crystal; space group; system; expt.; method; remark; result
MgCuO2; I41/amd, No. 141; neutral Cu vacancy defect (VCu), 32-atom simulation cell; -; GGA-PBE; -; electronic density of states near the Fermi level (within about 0.4 eV) 0.327 states/eV per atom
ordered GaTe0.25Se0.25S0.5; P3m1, No. 156; -; -; PBE+D3(BJ); -; ΔE_f -0.54 eV atom⁻¹
ordered LiBiSe1.5S0.5; Imm2, No. 44; (100) surface plane, 11.2 Å slab; -; PBE0@PBE; -; calculated band gap 1.95 eV
ordered Ta0.5Nb0.5AsSb0.5P0.5; Cm, No. 8; -; -; GGA-PBEsol; -; "mean bond length at the P site for 6-fold coordination 2.727 Å; mean bond length at the Sb site for 6-fold coordination 2.772 Å"
MgAl; R-3m, No. 166; (10-10) surface plane, 5.3 Å slab; -; LDA; -; electronic density of states near the Fermi level (within about 0.2 eV) 0.423 states/eV per atom
ordered Hf0.5Zr0.125Ti0.375S2; P-3m1, No. 164; -; -; B3LYP; doubtful: it includes the strain energy of another functional's geometry; ΔH_mix relative to HfZrS4 (P-3m1) and HfTiS4 (P-3m1) 1.523 meV per atom
SnPtSe4; P2/m, No. 10; Sb substitutional on Se (SbSe) (next to 1 Pt and 2 Sn), 1 out of 16; -; LDA; doubtful: it includes the strain energy of another functional's geometry; ΔE_sub 0.87 eV
hexagonal gallium(II) sulfide; -; -; volume 21.57 Å³/atom (diffraction); LDA; -; volume per atom 20.7 Å³ per atom
Mg2SSe; P3m1; -; -; SCAN; doubtful: it includes the strain energy of another functional's geometry; ΔE_f -1.55 eV atom⁻¹
In3Sb3SeTe5S3; Cm, No. 8; -; -; MACE-MPA-0+D3(BJ) (machine-learned potential); -; "polycrystalline shear wave velocity 1.469 km/s; Debye temperature from elastic constants 161.6 K"
baddeleyite-type titanium dioxide; P21/c, No. 14; (001) surface plane, 12.3 Å slab; TiO2 (rutile, P42/mnm): mean surface energy 2.2 J/m² (anhydrous surface); r²SCAN; doubtful: it includes the strain energy of another functional's geometry; surface energy σ 1.03 J m-2
VNiSi; F-43m, No. 216; (110) surface plane, 3.9 Å slab; -; GGA-PBE; doubtful; "electronic density of states near the Fermi level (within about 0.2 eV) 0.392 states/eV per atom; DOS spin polarization near E_F 64.63 %"
W5Au3; Im-3m, No. 229; -; -; GGA-PBE; -; volume per atom 16.7 Å³ per atom
rutile vanadium dioxide; P42/mnm, No. 136; -; volume 9.77 Å³/atom (diffraction); MACE-MPA-0 (machine-learned potential); doubtful: it relaxed to a cell whose proportions differ from the given one's by over 8%; volume per atom 10.3 Å³ per atom
ordered Hf0.25Ti0.75O2; Pm, No. 6; neutral O vacancy defect (VO) (site 2 of 8), pure-element reservoirs, 24-atom supercell; -; GGA-PBE; -; E_form 6.14 eV
In4P3As; P1; Pb substituting for In (site 1 of 4), 1 in 16; -; r2SCAN+rVV10; doubtful: the moment doesn't fit the electron count, so bands are partly filled on this k-mesh; "calculated largest energy gap near the Fermi level 0.290 eV; calculated occupied-unoccupied gap 0.000 eV"
alpha-magnesium hydride; P42/mnm, No. 136; (100) surface plane, 15.6 Å slab; -; r2SCAN+D3(BJ)-ATM; -; calculated direct band gap 4.223 eV
Co4Ni2PtCu5; Pmm2, No. 25; -; -; EAM (force field); -; "polycrystalline shear wave velocity 2.402 km/s; Debye temperature from elastic constants 355.2 K"
ordered Hf0.5Ti0.5S2; Pc, No. 7; -; -; GGA-PBE; -; "hole effective mass m_h* harmonically averaged over directions 0.440 m₀; G_H 40.87 GPa; Young's modulus E in the Hill approximation 106.5 GPa; Voigt-Reuss-Hill Poisson ratio ν_VRH 0.303; speed of sound (longitudinal, polycrystalline) 5.262 km/s"
MnNiTi2O6; R3, No. 146; -; -; rigid-ion Morse (force field); not the ground state; ΔH_mix relative to NiTiO3 (R-3) and MnTiO3 (R-3) 3.768 meV per atom
tantalum phosphide; P-6m2, No. 187; Te substitutional on P (TeP), biaxial ε_∥ = -1.2% on (0001), 12.5% Te; -; GGA-PBE; -; "cell length a 3.281 Å; cell parameter along the c axis 3.448 Å; average bond length at the dopant site (6 nearest neighbors) 2.673 Å; relative change in volume per atom 2.332 %"
3R-MoSSe; R3m, No. 160; two-dimensional crystal, 1-layer-thick film; MoSSe (P3m1): optical gap 1.78 eV (film, 1 layer, 0 K, photoluminescence of the neutral exciton); rVV10; -; calculated band gap 1.49 eV
TiTaAl6; P4/mmm, No. 123; neutral Al vacancy defect (VAl) (next to 8 Al and 4 Ta), pure-element reservoirs, 32-atom supercell; -; LDA; doubtful: it includes the strain energy of another functional's geometry; E_form 2.59 eV
WSSe; Pm, No. 6; -; -; PBE+D3(BJ); -; "cell length a 5.567 Å; unit-cell edge length b 3.216 Å; cell parameter along the c axis 12.49 Å; ρ 8.756 g/cc; mean nearest-neighbor separation 2.449 Å; β (conventional cell) 90.00 °"